Simulation summary

Calculations on the (101) face of Ir2Cu [I4/mcm, tetragonal] (thickness t = 5.3 Å) with PBEsol yield an E_vac − EF of 5.18 eV. In the lab, Lu (P63/mmc) shows a work function of 3.3 eV (experimental value quoted from Michaelson's 1977 compilation). Calculations on the (0001) face of Lu [P6_3/mmc, hexagonal] (thickness t = 5.5 Å) with revPBE yield an E_vac − EF of 2.92 eV.